First-principles data

Experimentally, Bi2O2(SeO3) (Aem2) has a = 11.425, b = 16.244, c = 5.487 Å (293 K, diffraction, on the paper's own axes). We ran r2SCAN meta-GGA on α-Bi2O2(SeO3) [Aem2] and found that its lattice constant a is 11.482 angstrom, its lattice parameter b is 16.387 angstrom and its c is 5.506 angstrom.
Experimentally, NbNaO3 (Pbcm) has a = 3.898 Å (perovskite, on the paper's own axes). When P-phase NbNaO3 [Pbcm] is calculated with r2SCAN meta-GGA, the lattice constant a is 5.499 angstrom, the lattice parameter b is 5.577 angstrom and the c is 15.440 angstrom.
Measurements on In2ZnTe4 (I-4) find a = 6.11, c = 12.2 Å (defect chalcopyrite, 298 K). When defect chalcopyrite In2ZnTe4 is calculated with HSE06 hybrid DFT, the lattice constant a is 6.202 angstrom and the c is 12.493 angstrom.
Experiment gives TiSi2 (Fddd) a = 4.8, b = 8.268, c = 8.552 Å (diffraction, on the paper's own axes). We ran B3LYP on C54 TiSi2 [Fddd] and found that its lattice constant a is 4.849 angstrom, its lattice parameter b is 8.381 angstrom and its c is 8.519 angstrom.
When BiAgCs2Cl6 (Fm-3m) is measured, a = 10.777 Å (double perovskite). When BiAgCs2Cl6 double perovskite [Fm-3m] is calculated with r²SCAN+D4, the lattice constant a is 10.770 angstrom.
We ran r2SCAN meta-GGA on monoclinic Cr2K3P3S12 [P2_1/c] and found that its lattice constant a is 9.882 angstrom, its lattice parameter b is 12.399 angstrom, its c is 19.453 angstrom and its unit cell parameter beta is 113.80 deg.
Experimentally, AlSmO3 (Pnma) has a = 5.29, b = 7.474, c = 5.291 Å (diffraction, on the paper's own axes). We ran DFT (PBEsol) on AlSmO3 perovskite and found that its lattice constant a is 5.293 angstrom, its lattice parameter b is 7.458 angstrom and its c is 5.270 angstrom.
When CeC2 (I4/mmm) is measured, a = 3.878, c = 6.488 Å. We ran revPBE+D3 on tetragonal CeC2 [I4/mmm] and found that its lattice constant a is 3.720 angstrom and its c is 6.260 angstrom.
Experiment gives ScPt (Pm-3m) a = 3.268 Å (CsCl type). We ran rev-vdW-DF2 on B2 ScPt [Pm-3m] and found that its lattice constant a is 3.279 angstrom.
In the lab, CoLaGe3 (I4mm) shows a = 4.351, c = 9.872 Å (tetragonal BaNiSn3 type, 300 K, powder X-ray diffraction). We ran B3LYP on tetragonal CoLaGe3 [I4mm] and found that its lattice constant a is 4.402 angstrom and its c is 9.987 angstrom.
Experiment gives AlOCl (Pmmn) a = 3.61, b = 3.62, c = 7.67 Å (diffraction, on the paper's own axes). We ran DFT (PBEsol) on orthorhombic AlOCl [Pmmn] and found that its lattice constant a is 3.138 angstrom, its lattice parameter b is 3.640 angstrom and its c is 8.369 angstrom.
When InSb2S4Cl (C2/m) is measured, a = 19.877, b = 3.852, c = 11.484 Å (293 K, X-ray diffraction, on the paper's own axes). We ran HSE06 hybrid DFT on monoclinic InSb2S4Cl [C2/m] and found that its lattice constant a is 20.453 angstrom, its c is 11.926 angstrom and its unit cell parameter beta is 119.90 deg.
When CdSe (F-43m) is measured, a = 6.05 Å (sphalerite, 298 K). We ran DFT-LDA on zinc-blende CdSe [F-43m] and found that its lattice constant a is 6.007 angstrom.
When Ca5B3O9F (Cm) is measured, a = 8.129, b = 16.051, c = 3.539 Å (diffraction structure determination, on the paper's own axes). When monoclinic Ca5B3O9F [Cm] is calculated with SCAN, the lattice constant a is 8.098 angstrom, the lattice parameter b is 15.997 angstrom, the c is 3.523 angstrom and the unit cell parameter beta is 100.70 deg.
As measured, Mg3Sb2 (P-3m1) has a = 4.57, c = 7.22 Å. We ran rVV10 on Mg3Sb2 [P-3m1] and found that its lattice constant a is 4.614 angstrom and its c is 7.319 angstrom.
In experiments on Ni3MgC (Pm-3m), a = 3.812 Å (powder). When antiperovskite Ni3MgC is calculated with DFT-LDA, the lattice constant a is 3.732 angstrom.